Simulation summary

r2SCAN+SOC gives Ta2VCN2 (space group Pm) a volume of 11 Å³ per atom.
GGA-PBEsol gives intermetallic ZrAl2 (space group P6/mmm) a volume of 18 Å³ per atom.
r2SCAN+SOC gives intermetallic TaV2Mo5 (space group I4/mmm) a volume of 15 Å³ per atom.
MACE-MPA-0+D3(BJ) (machine-learned potential) predicts that ordered Si0.5Ge0.5O2 (space group Pnc2) has a volume of 9 Å³ per atom.
PET-OMAD-S (machine-learned potential) gives BeCdSi2As4 (space group I-4) a volume of 21 Å³ per atom.
LDA predicts that B19 TiPd (space group Pmma) (-1.2% biaxial strain in the (100) plane) has a volume of 14 Å³ per atom. Experimentally, unstrained TiPd (Pm-3m) has a volume of 16.08 Å³/atom (diffraction).
PET-OMAD-S (machine-learned potential) gives BaMgW2O8 (barium magnesium tungsten oxide) (space group I-4m2) a volume of 16 Å³ per atom.
GGA-PBEsol gives NaInO2 (space group R3m) a volume of 13 Å³ per atom.
HSE gives intermetallic RhPdZnIn (space group Cmm2) a volume of 15 Å³ per atom.
GGA-PBEsol gives AuAlS2 (gold aluminum sulfide) (space group P2/c) a volume of 18 Å³ per atom.
r2SCAN+D4 gives SrGaB2O6 (space group R-3) (-0.5% biaxial strain in the (0001) plane) a volume of 11 Å³ per atom.
MACE-MPA-0+D3(BJ) (machine-learned potential) gives AcAgOSe (space group P4/nmm) a volume of 20 Å³ per atom.
PET-OMat-S (machine-learned potential) gives Zr2Sn (space group I4/mmm) a volume of 23 Å³ per atom.
AM05 gives Li2AlBSe4 (space group I-4) a volume of 21 Å³ per atom.
r²SCAN gives CdZn2S2Se (space group R3m) a volume of 22 Å³ per atom.
N12 gives SrZnInGe2 (strontium zinc indium germanide) (space group Imm2) a volume of 22 Å³ per atom.
rev-vdW-DF2 predicts that Sn2PtSe6 (tin platinum selenide) (space group P-31m) (-0.75% biaxial strain in the (0001) plane) has a volume of 25 Å³ per atom.
mBEEF gives Sr3Ca2Bi2O2 (strontium calcium bismuth oxide) (space group P-4m2) a volume of 28 Å³ per atom.
GGA-PBEsol predicts that InGa2N3 (indium gallium nitride) (space group Imm2) (at 7.5 GPa) has a volume of 12 Å³ per atom.
r²SCAN predicts that CoNi5Al2 (space group I4/mmm) has a volume of 11 Å³ per atom.
r2SCAN+D3(BJ) gives beta-TiBr3 (space group P63/mcm) (at 3 GPa) a volume of 25 Å³ per atom. In the lab, TiBr3 (R-3) at ambient pressure shows a volume of 28.21 Å³/atom (diffraction).
AM05 predicts that intermetallic Mg2TiCd (space group P4/mmm) (remark: not the ground state; doubtful) has a volume of 19 Å³ per atom.
SOGGA11 predicts that CrAs2 (space group P63/mmc) has a volume of 17 Å³ per atom.
HSE gives intermetallic WCo (space group Pmma) a volume of 13 Å³ per atom.
GGA-PBEsol predicts that HfPtO4 (hafnium platinum oxide) (space group I4_1md) has a volume of 12 Å³ per atom.
OFR2 gives Zn2GeO4 (space group I-42m) a volume of 13 Å³ per atom. Experiment gives Zn2GeO4 (R-3) a volume of 13.41 Å³/atom (diffraction).
r²SCAN gives intermetallic ZrIrLiAl (space group F-43m) a volume of 16 Å³ per atom.
HSEsol predicts that CdO (cadmium oxide) (space group R3m) has a volume of 16 Å³ per atom. Experimentally, CdO (Fm-3m) has a volume of 12.94 Å³/atom (diffraction).
GGA-PBEsol gives TiNbSnC (titanium niobium tin carbide) (space group P6_3mc) a volume of 15 Å³ per atom.
MS2 predicts that intermetallic W2Ru3Ir3 (space group P-6m2) has a volume of 14 Å³ per atom.
GGA-PBEsol gives RbNa4CuO2Se (space group P4/mmm) a volume of 22 Å³ per atom.
GGA-PBEsol predicts that SiTe2 (space group Fd-3m) has a volume of 26 Å³ per atom.